DFT results

Crystal; Symmetry; Case; experiment; Functional; Volume [Å³ per atom]
2H-SiC; -; +2.4% uniaxial strain parallel to [0001]; unstrained SiC (P63mc): volume = 10.34 Å³/atom (diffraction); GFN1-xTB (tight binding); 12
MgCd₂Te₃; P3m1, no. 156; -; -; DFT-PBEsol; 34